First-principles data

Within DFT-LDA, neutral antisite Cd on the Ge sublattice in Ag2CdGeTe4 in I-4 (32-atom cell) is found to have a theoretical max. energy gap near EF of 0.473 eV and a theoretical gap between the highest occupied and lowest unoccupied levels of 0.000 eV.

Within DSH, PbCd3S4 in Pm is found to have a theoretical max. energy gap near EF of 2.027 eV and a theoretical gap between the highest occupied and lowest unoccupied levels of 2.027 eV.

Within DD-RSH-CAM, a neutral Ga vacancy in CsGaH4 in Pnma (48-atom cell) is found to have a theoretical max. energy gap near EF of 5.684 eV, a theoretical gap between the highest occupied and lowest unoccupied levels of 1.944 eV, a total magnetization of the cell of 1 μ_B and a largest local magnetic moment (spin contribution) of 0.014 μ_B.

A neutral Al self-interstitial in FeAlF6 in P-31c (48-atom cell) was studied in DD-RSH-CAM (remark: doubtful), where its theoretical max. energy gap near EF equals 4.528 eV.

Within DD-RSH-CAM, a neutral Se vacancy (4-fold site) in YCuSe2 in P3m1 (36-atom cell) is found to have a theoretical max. energy gap near EF of 2.201 eV.

An As-for-Se substitution (next to 3 Cd and 1 Mg) in MgCd6ZnSe8 in I-4m2 (1 in 16) was studied in DFT (PBEsol) (remark: doubtful), where its theoretical max. energy gap near EF equals 0.415 eV.

cubic Mg3N2 was studied in PBEsol+D3(BJ), where its theoretical max. energy gap near EF equals 1.639 eV and its theoretical gap between the highest occupied and lowest unoccupied levels equals 1.639 eV. Experiment gives it a band gap of 2.8 eV.

A Pd-for-Ge substitution in orthorhombic CuGeO3 in Pmma (12.5% Pd) was studied in r2SCAN+rVV10 (remark: not the ground state; doubtful), where its theoretical max. energy gap near EF equals 0.240 eV and its theoretical gap between the highest occupied and lowest unoccupied levels equals 0.240 eV. In experiments on undoped CuGeO3 (Pmma), the optical gap is 3.5 eV (roughly, at an unstated temperature, from the absorption edge).